According to r2SCAN meta-GGA, orthorhombic SnPd has an average volume per atom of 19.5 Å³/atom. In the lab, SnPd (Pnma) shows a volume of 18.74 Å³/atom (diffraction).

At the r2SCAN+rVV10 level, Pt3Ba2O8 (C2/m) shows an average volume per atom of 15.2 Å³/atom.